DFT results

BaSrS6 (space group Pc), 2 + 2 superlattice
functional: PET-MAD-S 1.6 (machine-learned potential)
shear modulus (Hill average): 9.28 GPa
Young's modulus (Hill average): 25.32 GPa
Poisson's ratio (Hill average): 0.364
longitudinal speed of sound in a polycrystal: 3.673 km/s
transverse speed of sound in a polycrystal: 1.699 km/s
elastic Debye temperature: 190.1 K

Pd6CuAuIn2 (space group C2), 1 + 1 superlattice
functional: r²SCAN
formation energy: -0.4 eV per atom

Y₂CrFeIn (space group Pmma), superlattice, 2/2 stacking
functional: PET-OMat-S (machine-learned potential)
volume: 22 Å³ per atom

Mg4Ru2CuAg (space group P4/mmm), 1 + 1 superlattice
functional: PBEsol
formation energy: 0.0 eV per atom

YCrO4 (space group I41/amd)
functional: r²SCAN
lattice constant a: 7.129 Å
lattice constant c: 6.260 Å
density: 4.278 g/cm³
mean distance to the nearest neighbour: 1.805 Å
mean distance from Y to its 8 nearest neighbours: 2.364 Å
experiment: a = 7.089, c = 6.281 Å (zircon, 300 K, powder XRD)

D023 TiAl₃
functional: PBEsol
density of states within about 0.4 eV of the Fermi level: 0.361 states/eV per atom

NbMoS₄ (space group R3m), superlattice, 2/2 stacking
functional: GFN1-xTB (tight binding)
density of states within about 0.4 eV of the Fermi level: 0.461 states/eV per atom

LaPtGe2 (space group Cmcm)
functional: r²SCAN
volume: 21 Å³ per atom

Fe4Pt6CoNi (space group P4/mmm), 1 + 1 superlattice
functional: PET-OMat-S (machine-learned potential)
shear modulus (Hill average): 86.60 GPa
Young's modulus (Hill average): 222.9 GPa
elastic constant C11: 325.6 GPa
elastic constant C12: 51.51 GPa
elastic constant C13: 137.3 GPa
elastic constant C33: 267.3 GPa

Na₂Cu₂BrClI₂ (space group P3m1), superlattice, 2/2 stacking
functional: PET-OMat-S (machine-learned potential)
formation energy: -1.0 eV per atom

Yb4Bi2O (space group I4/mmm)
functional: PBEsol
hole mass (harmonic mean over directions): 0.123 m_e

LaPdGe₂ (space group Cmcm)
functional: r²SCAN
density of states within about 0.4 eV of the Fermi level: 0.390 states/eV per atom